Computed values

At the SevenNet-0 (machine-learned potential) level, ordered BaSe0.25Te0.75 (Cmmm, orthorhombic) ((001)-plane biaxial strain: +1.6%) shows an atomic volume of 42 Å³/atom.

According to DFT-r2SCAN, 4H-silicon carbide (P63mc, hexagonal) ((10-10)-plane biaxial strain: -1.5%) has an atomic volume of 10 Å³/atom. As measured, unstrained SiC (24-layer polytype, R3m) has a volume of 10.37 Å³/atom (diffraction).

At the N12 level, GaIn4P3As2 (R3m, rhombohedral) shows an atomic volume of 25 Å³/atom.

According to DFT-PBEsol, AgRbSb2S4 (C2, monoclinic) has an atomic volume of 29 Å³/atom.